{"compound": "Rb2Cs2Se3S3", "space_group": "Cm", "method": "DFT-PBE", "mean atomic volume [Å3/atom]": 36.3}
{"compound": "CdSiCS", "space_group": "P3m1", "method": "RPBE", "formation energy from the elements [eV atom⁻¹]": 0.13}
{"compound": "MnFe2", "space_group": "C2/m", "system": "-1.2% uniaxial strain along [001]", "method": "MEAM (force field)", "mean atomic volume [Å3/atom]": 12.0}
{"compound": "magnesium zinc selenide MgZn3Se4", "space_group": "Pm-3m", "method": "DFT (LDA)", "mean atomic volume [Å3/atom]": 18.3}
{"compound": "Na6S5O", "space_group": "P31m", "system": "-1% biaxial strain in the (0001) plane", "method": "DFT-PBEsol", "strain energy [meV per atom]": 0.978, "direction-averaged in-plane stress σip (positive for tension) [GPa]": -0.687}
{"compound": "calcium vanadium oxide Ca4VO6", "space_group": "R-3c", "method": "PBE+U", "net magnetization [μB per atom]": 0.00}
{"compound": "molybdenum niobium nitride MoNbN2", "space_group": "P3m1", "system": "at 10 GPa", "method": "DFT-PBEsol", "mean density of states in a window of roughly ±0.4 eV centred on EF [states/eV per atom]": 0.565}
{"compound": "strontium scandium zirconium oxide SrSc2ZrO6", "space_group": "Pmc2_1", "method": "rigid-ion Morse (force field)", "softest optical mode frequency at q = 0 (negative if unstable) [cm⁻¹]": 96.69}
{"compound": "manganese tin telluride MnSn3Te4", "space_group": "Pm-3m", "method": "AM05", "remark": "doubtful: it includes the strain energy of another functional's geometry", "formation energy from the elements [eV atom⁻¹]": -0.13}
{"compound": "platinum germanide PtGe2", "space_group": "I4/mmm", "method": "DFT-PBE", "mean atomic volume [Å3/atom]": 17.5, "experiment": "PtGe2 (Pnnm): volume = 17.39 Å³/atom (diffraction)"}
{"compound": "cubic CsPbBr3", "system": "-1.6% uniaxial strain along [111]", "method": "DFT-PBEsol", "mean atomic volume [Å3/atom]": 40.5, "experiment": "unstrained CsPbBr3 (Pm-3m): volume = 40.45 Å³/atom (diffraction)"}
{"compound": "cobalt nickel silicide CoNi3Si4", "space_group": "Pm", "system": "at 8 GPa", "method": "DFT-PBE", "mean atomic volume [Å3/atom]": 11.6}
{"compound": "Nb3VC2", "space_group": "P3m1", "method": "DFT-PBE", "remark": "without LO-TO splitting", "top zone-centre optical mode [cm⁻¹]": 626}
{"compound": "SnGeHf2O8", "space_group": "Cmm2", "system": "at 4 GPa", "method": "DFT (r2SCAN)", "CBM effective mass [m0]": 0.44}
{"compound": "Pb2SiGe3", "space_group": "P3m1", "method": "r2SCAN+rVV10", "mean density of states in a window of roughly ±0.4 eV centred on EF [states/eV per atom]": 0.152}
{"compound": "Ga4AsPSb2", "space_group": "Pm", "method": "hybrid DFT (HSE06)", "computed band gap [eV]": 0.43}